Computed values

formula & symmetry & case & functional & remark & result & expt. \\
\hline
Pt$_{3}$S$_{8}$ & R$\bar{3}$, rhombohedral & - & LAK & - & mean density of states in a window of roughly ±0.4 eV centred on E$_{F}$ 0.448 states/eV per atom & - \\
InGa$_{4}$BAs$_{6}$ & P3m1, trigonal & - & PBEsol & - & bulk modulus K 71 GPa & - \\
indium vanadate (InVO$_{4}$) & Cmcm, orthorhombic & - & r2SCAN & - & cell volume per atom 14 A^3/atom & volume 13.53 Å³/atom (diffraction) \\
Sc$_{4}$TiVCo$_{6}$ & C2/m, monoclinic & - & PBEsol & - & mean density of states in a window of roughly ±0.4 eV centred on E$_{F}$ 0.871 states/eV per atom; spin polarisation near the Fermi level 7.49 %; Hill-averaged shear modulus G$_{H}$ 43.35 GPa; modulus of elasticity (Hill average) 117.8 GPa; highest spin magnetic moment among all atomic sites 0.547 μ_B; ν$_{H}$ 0.359 & - \\
AlGa$_{3}$SiO$_{8}$ & Cm, monoclinic & - & r2SCAN+D3(BJ)-ATM & doubtful & harmonic mean of the directional hole effective masses 4.044 mₑ & - \\
Cd$_{2}$Si$_{2}$AsP$_{3}$ & C2, monoclinic & - & r2SCAN & - & harmonic mean of the directional hole effective masses 0.259 mₑ & - \\
Zn4SeTe3 & I-42m & - & PBEsol & - & formation energy per atom -0.5 eV atom⁻¹ & - \\
MnFe$_{2}$Pt & R$\bar{3}$m, rhombohedral & - & MACE-MPA-0 (machine-learned potential) & not the ground state & Hill-averaged shear modulus G$_{H}$ 64.94 GPa; modulus of elasticity (Hill average) 169.2 GPa; elastic constant C$_{11}$ 293.4 GPa; elastic constant C$_{12}$ 96.75 GPa; elastic constant C$_{13}$ 58.66 GPa; elastic constant C$_{33}$ 273.5 GPa & - \\
Sr2FeAgO6 & R-3 & - & HSE06 & - & cell volume per atom 12 A^3/atom & - \\
Sn$_{2}$SeS$_{3}$ & R$\bar{3}$m, rhombohedral & +2.4% biaxial strain in the (0001) plane & HSE06 & - & calculated E$_{g}$ (direct) 1.532 eV & - \\
HfInSeS & R3m & - & BEEF-vdW & - & formation energy per atom -1.1 eV atom⁻¹ & - \\
WMo2 & P-1 & +1.5% biaxial strain in the (010) plane & LDA & - & mean density of states in a window of roughly ±0.2 eV centred on E$_{F}$ 0.597 states/eV per atom & - \\
YScB$_{4}$ & P6/mmm, hexagonal & - & PBEsol & - & cell volume per atom 11 A^3/atom & - \\
HfAg & P4/nmm, tetragonal & - & HSE06 & - & calculated electronic band gap 0.0 eV & - \\
ScTaMo$_{4}$ & F$\bar{4}$3m, cubic & - & WC & - & mean density of states in a window of roughly ±0.2 eV centred on E$_{F}$ 0.508 states/eV per atom & - \\
WC-type zirconium monosulfide & - & -1% biaxial strain in the (10-10) plane & HSE06 & - & lowest ω$_{opt}$(Γ) (< 0 if imaginary) 330.4 cm^-1 & - \\